Calculations on InAuS₂ (I4̄2d) with r²SCAN yield a heat of formation of -0.39 eV atom⁻¹.

Calculations on CoFe (P6₃/mmc) with GGA-PBE yield a heat of formation of 0.09 eV atom⁻¹.

Experimentally, H4SiO4 (phase not stated) has a formation enthalpy of -1481.1 kJ/mol (298 K). Calculations on Si2O3(OH)2·3H2O (P1) with r2SCAN+rVV10 yield a heat of formation of -1.70 eV atom⁻¹.

With r²SCAN, we obtain for Nb₂TaC₃ (P6₃/mmc) a heat of formation of -0.59 eV atom⁻¹.

With r2SCAN+U+rVV10, we obtain for TiKCl₃ (Pnma) a heat of formation of -2.04 eV atom⁻¹.

Calculations on BiBrCl₂ (Pnma) with r2SCAN+D4 yield a heat of formation of -1.05 eV atom⁻¹.

Calculations on Cr3OsO6(OH)2 (C2/m) with r²SCAN yield a heat of formation of -1.78 eV atom⁻¹.

Calculations on P₂BrCl₇ (P2₁) with r2SCAN+D4 yield a heat of formation of -0.75 eV atom⁻¹.

With r2SCAN+rVV10, we obtain for FePS3 (P-1) a heat of formation of -0.42 eV atom⁻¹.

With r²SCAN, we obtain for Cr₄Sr₅O₉ (Cmmm) a heat of formation of -2.56 eV atom⁻¹.

With HSE, we obtain for CdBa₂P₂ (Cmc2₁) a heat of formation of -1.01 eV atom⁻¹.

Calculations on CrPtSr₂O₆ (P2₁/c) with r²SCAN yield a heat of formation of -2.16 eV atom⁻¹.

Measurements on CaGeO3 (P-1) find a formation enthalpy of -1280 kJ/mol (298 K, thermochemical tables). Calculations on CaGeO₃ (I4/mcm) with r²SCAN yield a heat of formation of -2.46 eV atom⁻¹.

With r²SCAN, we obtain for IrNaO₃ (Cmcm) a heat of formation of -1.19 eV atom⁻¹.

With r²SCAN, we obtain for LuLiO₂ (P2₁/c) a heat of formation of -3.13 eV atom⁻¹.

Calculations on MnPbCs₂Cl₆ (Fm3̄m) with r²SCAN yield a heat of formation of -1.87 eV atom⁻¹.

Calculations on W₂BaNa₂O₈ (R3̄) with r²SCAN yield a heat of formation of -2.53 eV atom⁻¹.

Calculations on TiCoSr₂O₆ (P4/mbm) with r²SCAN yield a heat of formation of -2.69 eV atom⁻¹.

Calculations on layered perovskite MnRb₂F₄ with r2SCANh yield a heat of formation of -3.04 eV atom⁻¹.

With r2SCAN+rVV10, we obtain for AsPO₄ (Pnma) a heat of formation of -1.92 eV atom⁻¹.

With r2SCAN+D4, we obtain for C₅H₂N₃Cl (Pmm2) a heat of formation of 0.35 eV atom⁻¹.

With GGA-PBEsol, we obtain for CaLiC₂N (Cm) a heat of formation of -0.37 eV atom⁻¹.

With r²SCAN, we obtain for GaAu₂Ca (Cmcm) a heat of formation of -0.66 eV atom⁻¹.

With r2SCAN+rVV10, we obtain for AuLa₂P₂O (C2/m) a heat of formation of -1.97 eV atom⁻¹.

Calculations on TaPaN₃ (Cmcm) with r²SCAN yield a heat of formation of -1.64 eV atom⁻¹.

Calculations on TiAlCdGdO₆ (Pc) with r2SCANh yield a heat of formation of -3.07 eV atom⁻¹.

Calculations on Lu2UO5 (Cm) with r²SCAN yield a heat of formation of -3.69 eV atom⁻¹.

With r2SCAN+U, we obtain for K₃CrO₇C₂ (Cmmm) a heat of formation of -1.93 eV atom⁻¹.

With r2SCAN+rVV10, we obtain for PdBeF₆ (P4/n) a heat of formation of -2.10 eV atom⁻¹.

Calculations on Tl2Ag2TeS (Pmn21) with r2SCAN+rVV10 yield a heat of formation of -0.24 eV atom⁻¹.

Calculations on Hf3Pb2C2 (R-3m) (no spin) with r²SCAN yield a heat of formation of -0.66 eV atom⁻¹.

Calculations on In₃Au₂AgLu₃ (P6̄2m) with r²SCAN yield a heat of formation of -0.69 eV atom⁻¹.